Calculated properties

tetragonal silicon(IV) sulfide (space group I-42d) / PET-OMAD-S (machine-learned potential) / V/N 21.8 Å³/atom; vs expt.: volume = 21.34 Å³/atom (diffraction)
rock-salt scandium monoselenide (space group Fm-3m), +2% biaxial strain in the (001) plane, other dimensions held / HSE06 / softest optical mode frequency at q = 0 (negative if unstable) 216.3 1/cm
CuGePS (space group R3m) / vdW-DF3-opt2 / mean density of states in a window of roughly ±0.2 eV centred on EF 0.089 states/eV per atom
MnGeN2 (space group P63/mmc) / LDA / mean density of states in a window of roughly ±0.2 eV centred on EF 0.729 states/eV per atom / degree of spin polarisation around EF 26.24 % / largest atomic spin magnetic moment 1.770 Bohr magnetons; vs expt.: MnGeN2 (Pna21): ordered moment = 3.5 μB (for Mn, 298 K)
Pt2IrCu3 (space group P4/mmm) / r2SCAN / V/N 13.3 Å³/atom
ordered PbHg0.5Zn1.5O3 (space group P3m1) / r2SCAN / softest optical mode frequency at q = 0 (negative if unstable) -33.88 1/cm
As2SSe2 (space group R-3m) / rVV10 (remark: doubtful: the gap is so narrow that the bands may be inverted) / electron effective mass m* 0.11 m_0
LaRhTe (space group F-43m), on the lattice of ScRhTe / HSE06 / theoretical smallest direct gap 1.581 eV